Simulation summary

Task: estimate the HSE06 result for tetragonal KNaAu2S4 (potassium sodium gold sulfide) (space group P4/mnc).
Answer: computed minimum direct energy gap 2.20 eV

Q: What does PBE give for rhombohedral MgTi2VO6 (magnesium titanium vanadium oxide) (space group R3)?
A: The volume per atom is 10.4 Å^3/atom.

Task: estimate the r²SCAN+D4 result for trigonal SbTe (space group P-3m1).
Answer: computed Eg 0.00 eV

Q: What does r²SCAN give for tetragonal SrAu2(CN)4 (space group P4/mmm)?
A: The heat of formation is -0.12 eV per atom.

Q: What does r²SCAN give for Ag3Sb (space group Pm-3m)?
A: The volume per atom is 19.3 Å^3/atom.
Experimentally, Ag3Sb (Pmm2) has a volume of 18.93 Å³/atom (diffraction).

Task: estimate the r²SCAN result for Zr3AlC2 MAX phase.
Answer: K0 150 GPa

Task: estimate the r²SCAN+D4 result for triclinic (PBrCl2)(POBr3) (space group P-1).
Answer: mass density 2.92 g/cm³

Q: What does r²SCAN+rVV10 give for Dy2S3 (space group R-3c)?
A: The volume per atom is 25.0 Å^3/atom.
Experimentally, Dy2S3 (Pnma) has a volume of 21.40 Å³/atom (diffraction).

Task: estimate the r²SCANh result for trigonal Sr2H3Cl (space group P-3m1).
Answer: computed minimum direct energy gap 3.16 eV, mass density 3.49 g/cm³ and decomposition energy (negative if stable) 18 meV atom⁻¹

Q: What does r²SCAN+U give for rhombohedral Bi2CoMnO6 (bismuth cobalt manganese oxide) (space group R3)?
A: The maximum magnetic moment on an individual atom is 2.77 Bohr magnetons, the μ_0M_s is 0.58 T and the lowest energy among non-FM spin configurations, referenced to FM is 18 meV per magnetic atom.

Q: What does r²SCAN+U+rVV10 give for MnSeO4 (space group Pnma)?
A: The volume per atom is 13.3 Å^3/atom.
Experimentally, MnSeO4 (Pnma) has a volume of 13.39 Å³/atom (diffraction).

Task: estimate the r²SCAN+rVV10 result for hexagonal CsLuSe2 (cesium lutetium selenide) (space group P63/mmc).
Answer: computed Eg 2.14 eV